Simulation summary

According to BLYP, Reuss's bound, as under hydrostatic pressure, CaSnSiO₅ (C2/c, No. 15) has a bulk modulus B of 96 GPa.
At the HSE06+D3 level, CoS2 (Pa-3) (remark: near a switch in D3) shows a bulk modulus B of 103 GPa. When CoS2 (Pa-3) is measured, the bulk modulus is 118.3 GPa (cattierite, single crystal, linear P-V fit to 3.6 GPa, static compression).
According to LAK, Mg₇Si₄O₁₄(OH)₂ (C2, No. 5) has a bulk modulus B of 149 GPa. In experiments on Mg1.75SiH0.5O4 (alloy, hydrous wadsleyite, Imma), the bulk modulus is 153 GPa (single crystal, isothermal, K' fixed at 4, high-pressure X-ray diffraction).
At the PBE+D3 level, CeCoIn₅ (P4/mmm, No. 123) shows a bulk modulus B of 74 GPa. When it is measured, the bulk modulus is 78.2 GPa (tetragonal HoCoGa5 type, powder, 295 K, high-pressure x-ray diffraction).
According to rVV10, mullite-type BiMn₂O₅ has a bulk modulus B of 146 GPa. Experiment gives it a bulk modulus of 138 GPa (synchrotron powder XRD in diamond anvil cell).
At the r²SCAN+D3 level, normal spinel magnesium aluminate shows a bulk modulus B of 204 GPa. Experimentally, it has a bulk modulus of 197.9 GPa (spinel, 298 K, adiabatic, from single-crystal constants).
According to r²SCAN+rVV10, Mn3Al2Si3O12 (Ia-3d) has a bulk modulus B of 183 GPa. Experimentally, it has a bulk modulus of 171.8 GPa (garnet, 298 K, adiabatic, Hill average from single-crystal constants, resonance).
According to LDA, zinc-blende copper(I) chloride has a bulk modulus B of 74 GPa. Experimentally, it has a bulk modulus of 38.1 GPa (powder, high-pressure neutron diffraction).
At the RPA level, rutile tin dioxide (structure from r2SCAN relaxation) shows a bulk modulus B of 208 GPa. Experimentally, SnO2 (P42/mnm) has a bulk modulus of 218 GPa (rutile, K' assumed 7).
At the optB86b-vdW level, cubic zinc sulfide shows a bulk modulus B of 74 GPa. As measured, ZnS (F-43m) has a bulk modulus of 76.9 GPa (zincblende, experimental value quoted from literature).
According to LDA, tetragonal CsPb₂Br₅ has a bulk modulus B of 22 GPa. As measured, CsPb2Br5 (I4/mcm) has a bulk modulus of 11.5 GPa (tetragonal layered, high-pressure diffraction).
According to vdW-DF-cx, C14 TiCr₂ (P6₃/mmc, No. 194) has a bulk modulus B of 212 GPa. As measured, it has a bulk modulus of 159 GPa (C14).
At the HSEsol level, thenardite-type cadmium orthosilicate shows a bulk modulus B of 136 GPa. When it is measured, the bulk modulus is 119.2 GPa (single crystal, 298 K, single-crystal X-ray diffraction in a diamond-anvil cell to 9.51 GPa).
According to r²SCAN+D4, RhAs₃ (rhodium triarsenide) (Im3̄, No. 204) has a bulk modulus B of 133 GPa. Experimentally, RhAs3 (Im-3) has a bulk modulus of 130 GPa (skutterudite).
According to PBE+D3, schreibersite (triiron phosphide) has a bulk modulus B of 208 GPa. As measured, it has a bulk modulus of 159 GPa (tetragonal schreibersite, powder, 300 K, synchrotron X-ray diffraction in diamond anvil cell).
According to HSE06, karrooite (magnesium dititanate) (Cmcm, No. 63) has a bulk modulus B of 183 GPa. Measurements on it find a bulk modulus of 165 GPa (karrooite (pseudobrookite type), ordered cations, K' fixed at 4, high-pressure X-ray diffraction).
At the rev-vdW-DF2, Reuss's bound, as under hydrostatic pressure level, alpha-tin selenide shows a bulk modulus B of 29 GPa. When it is measured, the bulk modulus is 31.1 GPa (alpha-SnSe, GeS type, orthorhombic Pnma, synchrotron powder XRD in DAC).
According to PET-OMAD, Reuss's bound at 300 K, on a structure that the potential relaxed and DFT didn't, Ti₂AlN (P6₃/mmc, No. 194) has a bulk modulus B of 136 GPa. In experiments on Ti2AlN (P63/mmc), the bulk modulus is 169 GPa (MAX phase).
According to revPBE, Ba₂YCu₃O₇ (yttrium barium copper oxide) (Pmmm, No. 47) has a bulk modulus B of 94 GPa. Measurements on it find a bulk modulus of 106 GPa (powder, 0 K, ultrasonic pulse-echo).
According to PBE, hexagonal lanthanum oxide (P3̄m1, No. 164) has a bulk modulus B of 114 GPa. Measurements on La2O3 (P-3m1) find a bulk modulus of 113 GPa (powder, high-pressure equation of state).
According to AM05, antiferroelectric orthorhombic lead hafnate has a bulk modulus B of 130 GPa. As measured, it has a bulk modulus of 142 GPa (orthorhombic perovskite).
According to HSEsol, magnesite (MgCO3) (R-3c) has a bulk modulus B of 120 GPa. Experiment gives it a bulk modulus of 103 GPa (calcite structure, powder, 300 K, high-pressure synchrotron XRD).
According to PET-OMAD, Reuss's bound at 300 K, on a structure that the potential relaxed and DFT didn't, c-boron nitride has a bulk modulus B of 351 GPa. Experiment gives it a bulk modulus of 377 GPa (synchrotron powder diffraction in a diamond anvil cell to 66 GPa).
According to r²SCAN+D4, Reuss's bound, as under hydrostatic pressure, siderite (iron carbonate) has a bulk modulus B of 123 GPa. Experiment gives FeCO3 (R-3c) a bulk modulus of 117 GPa (siderite, 300 K).